Crystal	Space group	System	Method	Remark	Result	experimental value
BaBe2N2	I4/mcm, #140	-	PET-OMAD-S (machine-learned potential)	-	C44 41.03 GPa; Poisson's ratio from the Hill-averaged bulk and shear moduli 0.235; polycrystalline P-wave velocity 6.341 km s⁻¹; S-wave velocity of the polycrystalline material 3.730 km s⁻¹; elastic Debye temperature θD 520.3 K	-
TiV2MoSe6	R3, #146	-	DFT (PBEsol)	doubtful	E_f -0.72 eV atom⁻¹	-
α-cristobalite silica	P41212, #92	-	HSE06+BSE	-	exciton binding energy (lowest direct state) 1.383 eV; BSE refractive index at 589 nm 1.524	refractive index 1.484 (α-cristobalite, at 589.2 nm); SiO2 (α-quartz, P3121): exciton binding energy 0.6 eV (single crystal, approximate, absorption edge minus first exciton peak)
KYO2	P63/mmc, #194	-	hybrid DFT (HSE06)	-	calculated minimum vertical band gap 5.771 eV	-
MnRu2Bi	Immm, #71	-	DFT (r2SCAN)	-	V/N 15.9 Å³/atom	-
Si3Ge2Sn	P3m1, #156	-	PET-OMat-S (machine-learned potential)	-	V/N 23.8 Å³/atom	-
VSb2 (vanadium diantimonide)	I4/mcm, #140	biaxial ε∥ = -2%, (110) plane	PET-OMat-S (machine-learned potential)	without LO-TO splitting	highest optical phonon frequency at Γ 266 cm-1	-
BaSrAu4O4	I-4m2, #119	-	r2SCAN+D3(BJ)-ATM	doubtful: the cell and its end members may not have kept one structure	alloy formation enthalpy from the I41/amd parent compounds BaAu2O2 and SrAu2O2 5.195 meV atom⁻¹	-
Pb2Sn2S3Se	R3m	-	DFT (PBEsol)	without LO-TO splitting	highest optical phonon frequency at Γ 230 cm-1	-
SiC (silicon carbide)	P-6m2, #187	uniaxial strain ε = +1% along [11-20]	rev-vdW-DF2	-	strain energy 1.954 meV atom⁻¹; uniaxial stress (+ tensile, − compressive) 4.553 GPa	-
SrFeF6	R-3, #148	-	DFT (PBEsol)	doubtful: two programs disagree under PBEsol	electronic density of states near the Fermi level (within about 0.2 eV) 0.641 states/eV per atom; near-EF spin polarization 98.06 %; maximum local spin moment 3.173 Bohr magnetons	-
Pt7Ag	Fm-3m	-	AM05	-	V/N 15.0 Å³/atom	-
Ga2AlNP2	Imm2	-	DFT (PBEsol)	-	average electron effective mass 0.11 m_0	-
B2 rubidium hydride	-	-	DFT (LDA)	-	V/N 20.1 Å³/atom	RbH (Fm-3m): volume 27.35 Å³/atom (298 K, diffraction)
ScPdCuGe2	I-4m2, #119	biaxial ε∥ = -1.2%, (001) plane	optB86b-vdW	-	electronic density of states near the Fermi level (within about 0.2 eV) 0.378 states/eV per atom; strain energy 2.071 meV atom⁻¹; mean in-plane stress (negative in compression) -1.733 GPa	-
Al3NP2	P-4m2	-	DFT (PBEsol)	-	bulk modulus B 109 GPa	-
Pb2GeSi7	Imm2, #44	constrained to the Sn2GeSi7 lattice	DFT (r2SCAN)	-	mean distance to the closest neighbouring atom 2.416 Å; average distance from the Pb site to its 4 nearest neighbors 2.597 Å	-
geikielite (magnesium titanate)	R-3, #148	biaxial ε∥ = +1%, (11-20) plane	DFT (r2SCAN)	-	lowest zone-centre optic mode frequency (negative when imaginary) 220.7 cm-1; direction-averaged optical dielectric constant 4.373; direction-averaged n(0) 2.091	unstrained MgTiO3 (geikielite (hexagonal), R-3): refractive index 2.19 (mean index)
AlInSiS	Cc, #9	-	DFT (PBEsol)	doubtful	direction-averaged optical dielectric constant 11.10; direction-averaged n(0) 3.332	-
K3AuSeS	R3c	-	DFT (PBEsol)	-	S-wave velocity of the polycrystalline material 1.549 km s⁻¹; elastic Debye temperature θD 161.7 K	-
TaAuAl	P4/nmm, #129	-	hybrid DFT (HSE06)	-	electronic density of states near the Fermi level (within about 0.2 eV) 0.370 states/eV per atom	-
TiMoS2Te2	P3m1, #156	+1.5% [11-20]/[0001] shear strain	r2SCAN+D3(BJ)	-	electronic density of states near the Fermi level (within about 0.2 eV) 0.255 states/eV per atom; strain energy 0.166 meV atom⁻¹; τ 0.154 GPa	-
SnFCl	P4/nmm, #129	-	DFT (r2SCAN)	-	lowest zone-centre optic mode frequency (negative when imaginary) -95.33 cm-1	-
Ga5PAsSb3	R3m	+1.6% biaxial strain in the (10-10) plane, other dimensions held	DFT (r2SCAN)	-	strain energy 5.804 meV atom⁻¹; mean in-plane stress (negative in compression) 2.176 GPa	-